Calculated properties

Task: estimate the HSE06 hybrid DFT result for BaGa (R-3m) (-1.5% uniaxial strain along [11-20]).
Answer: volume 39.4 Å³ per atom

Q: What does SOGGA give for PbSnSSe (R3m, no. 160)?
A: The volume is 25.6 Å³ per atom.

Q: What does SOGGA11 give for Mo4ZnAlC2 (P-6m2, no. 187)?
A: The volume is 13.5 Å³ per atom.

Q: What does MS0 give for HfSn3O8 (Pm, no. 6)?
A: The volume is 13.8 Å³ per atom.

Q: What does PET-OMat-S (machine-learned potential) give for Sr2WMoO8 (I-4, no. 82)?
A: The volume is 15.2 Å³ per atom.

Q: What does r2SCAN meta-GGA give for Sn3SiGe4 (Cm, no. 8) (external pressure of 1 GPa)?
A: The volume is 26.5 Å³ per atom.

Q: What does BLYP give for Cd3ZnTe4 (P-4m2)?
A: The volume is 37.4 Å³ per atom.

Q: What does WC give for YAuIn (P-62m, no. 189)?
A: The volume is 22.3 Å³ per atom.
When YAuIn (P-62m) is measured, the volume is 22.24 Å³/atom (diffraction).

Q: What does optB88-vdW give for HgP2 (P63/mmc)?
A: The volume is 23.6 Å³ per atom.

Q: What does rev-vdW-DF2 give for LuOI (P4/nmm)?
A: The volume is 22.7 Å³ per atom.
Experiment gives it a volume of 22.80 Å³/atom (293 K, diffraction).

Q: What does DFT (PBEsol) give for VRu3 (P63/mmc)?
A: The volume is 13.2 Å³ per atom.

Task: estimate the HSE06 hybrid DFT result for Cu2InMnSe4 (I-42m, no. 121).
Answer: volume 23.9 Å³ per atom

Task: estimate the rVV10 result for 3R-MoSe2 (R3m, no. 160).
Answer: volume 21.3 Å³ per atom

Q: What does r²SCAN+rVV10 give for VNbC2 (Pmm2)?
A: The volume is 10.4 Å³ per atom.

Task: estimate the HSE12s result for Na2TlPSe4 (I-42m, no. 121) (external pressure of 6 GPa).
Answer: volume 23.7 Å³ per atom

Q: What does PET-MAD-S 1.6 (machine-learned potential) give for NaRhS2 (R-3m, no. 166)?
A: The volume is 17.6 Å³ per atom.

Q: What does PET-OMAD-S (machine-learned potential) give for B2PAs (I-42d, no. 122) (-0.8% (100) biaxial strain)?
A: The volume is 12.4 Å³ per atom.

Task: estimate the DFT (PBEsol) result for MnPtNi4 (Cmmm) (-1.5% uniaxial strain along [100]).
Answer: volume 11.5 Å³ per atom

Q: What does r2SCAN meta-GGA give for orthorhombic ZrMo2O8 (+1.6% (001) biaxial strain)?
A: The volume is 18.5 Å³ per atom.
As measured, unstrained ZrMo2O8 (Pmn21) has a volume of 17.87 Å³/atom (diffraction).

Task: estimate the SevenNet-l3i5 (machine-learned potential) result for LaLuTa2O8 (C2).
Answer: volume 13.0 Å³ per atom

Task: estimate the r2SCAN meta-GGA result for VSi2 (Fddd, no. 70) (-1% (100) biaxial strain).
Answer: volume 12.3 Å³ per atom
As measured, unstrained VSi2 (P6422) has a volume of 12.82 Å³/atom (diffraction).

Q: What does PET-OMat-S (machine-learned potential) give for SrAuBi (P-6m2, no. 187)?
A: The volume is 31.3 Å³ per atom.
As measured, SrAuBi (P63/mmc) has a volume of 28.80 Å³/atom (diffraction).

Task: estimate the PET-OMAD-S (machine-learned potential) result for GeHgS2 (P-3m1, no. 164).
Answer: volume 21.6 Å³ per atom

Q: What does r2SCAN meta-GGA give for CuAgSn2N2O2 (Pm, no. 6)?
A: The volume is 17.0 Å³ per atom.